Task: estimate the PBEsol result for tetragonal Hf3ZrSi4S4 (I4mm).
Answer: cell volume per atom 16 Å^3/atom

Task: estimate the PBE result for orthorhombic Ti2N2O (Cmc2_1).
Answer: cell volume per atom 17 Å^3/atom

Q: What does PBEsol give for CdTe (remark: doubtful)?
A: The cell volume per atom is 34 Å^3/atom.
In the lab, it shows a volume of 34.01 Å³/atom (diffraction).

Q: What does r2SCAN give for tetragonal Si2Ge5C (P-42m)?
A: The cell volume per atom is 19 Å^3/atom.

Task: estimate the PBEsol result for trigonal AgCuAl (P3m1).
Answer: cell volume per atom 15 Å^3/atom

Task: estimate the PBE+D3(BJ) result for monoclinic As4P3I3 (Cm).
Answer: cell volume per atom 26 Å^3/atom

Q: What does PBE give for InGa2As3 (Imm2)?
A: The cell volume per atom is 26 Å^3/atom.

Task: estimate the PET-OMat-S+D3(BJ) (machine-learned potential) result for rhombohedral Y3AlN4 (R-3m).
Answer: cell volume per atom 13 Å^3/atom

Task: estimate the PBEsol result for vacancy-ordered double perovskite Rb2PdCl6.
Answer: cell volume per atom 26 Å^3/atom
In experiments on Rb2PdCl6 (Fm-3m), the volume is 27.69 Å³/atom (diffraction).

Q: What does MACE-MPA-0+D3(BJ) (machine-learned potential) give for monoclinic In6Te2Se3S (Cm)?
A: The cell volume per atom is 31 Å^3/atom.

Q: What does GFN1-xTB (tight binding) give for tetragonal Si2GeC (P-4m2)?
A: The cell volume per atom is 16 Å^3/atom.

Q: What does MACE-MPA-0 (machine-learned potential) give for orthorhombic W2NbVO8 (Cmm2) (remark: doubtful: it relaxed to a cell whose proportions differ from the given one's by over 8%)?
A: The cell volume per atom is 12 Å^3/atom.

Q: What does LDA give for SnS2 (Fd-3m)?
A: The cell volume per atom is 22 Å^3/atom.

Q: What does r2SCAN give for triclinic SnGeS3Se (P1)?
A: The cell volume per atom is 28 Å^3/atom.

Task: estimate the PBE result for rhombohedral InAlGa2O6 (R3).
Answer: cell volume per atom 10 Å^3/atom

Q: What does PET-OMat-S+D3(BJ) (machine-learned potential) give for trigonal ordered InSe0.5S0.5 (P-3m1)?
A: The cell volume per atom is 28 Å^3/atom.

Task: estimate the PBEsol result for In4GaAs5 (Imm2).
Answer: cell volume per atom 27 Å^3/atom

Q: What does PBE give for NbSiC2 (R3m)?
A: The cell volume per atom is 12 Å^3/atom.

Q: What does PBE give for CuPt-ordered Ga2AsSb (R3m)?
A: The cell volume per atom is 27 Å^3/atom.

Task: estimate the MACE-MPA-0 (machine-learned potential) result for orthorhombic BiSbO4 (Cmmm).
Answer: cell volume per atom 15 Å^3/atom
Experimentally, BiSbO4 (C2/c) has a volume of 12.86 Å³/atom (293 K, diffraction).

Task: estimate the PET-OMat-S (machine-learned potential) result for orthorhombic YNi2Pt3 (Cmmm).
Answer: cell volume per atom 16 Å^3/atom

Q: What does MACE-MPA-0 (machine-learned potential) give for hexagonal ZrFe6SiGe5 (P-6m2)?
A: The cell volume per atom is 14 Å^3/atom.

Q: What does PBE give for orthorhombic ordered AuBr0.25Cl0.75 (Imm2)?
A: The cell volume per atom is 29 Å^3/atom.

Q: What does PET-OMat-S (machine-learned potential) give for cubic Cd7Ag (Fm-3m)?
A: The cell volume per atom is 22 Å^3/atom.

Task: estimate the r2SCAN result for Mg2Cd2HgTe2Se3 (P1).
Answer: cell volume per atom 31 Å^3/atom

Task: estimate the PET-OMAD-S (machine-learned potential) result for monoclinic TaNbCN (Cm).
Answer: cell volume per atom 11 Å^3/atom

Task: estimate the SevenNet-l3i5 (machine-learned potential) result for tetragonal TiNbO4 (P-42_1m).
Answer: cell volume per atom 12 Å^3/atom

Q: What does PET-OMAD-S (machine-learned potential) give for monoclinic Sc2Al3InN6 (Cm)?
A: The cell volume per atom is 10 Å^3/atom.

Q: What does LDA give for ε-FeSi-type NiSi?
A: The cell volume per atom is 11 Å^3/atom.
In experiments on NiSi (Pnma), the volume is 12.10 Å³/atom (diffraction).

Task: estimate the PBEsol result for SnSi5N8 (Pm).
Answer: cell volume per atom 11 Å^3/atom

Q: What does PBE+D3(BJ) give for monoclinic ordered MoS1.5Se0.5 (C2/m)?
A: The cell volume per atom is 18 Å^3/atom.

Task: estimate the BLYP result for orthorhombic SrPbLa4O8 (Amm2).
Answer: cell volume per atom 19 Å^3/atom